Formula  Space group  Case  Theory  Theoretical band gap [eV]  measured
wurtzite GaSb  P63mc, no. 186  +2.4% uniaxial strain along [11-20]  PBE+D3  0.0  GaSb (P63mc): band gap 0.84 eV (nanostructure, monochromated valence EELS onset)
ordered LiTa0.5Nb0.5O3  P4/m, no. 83  -  HSE06@PBE  3.9  -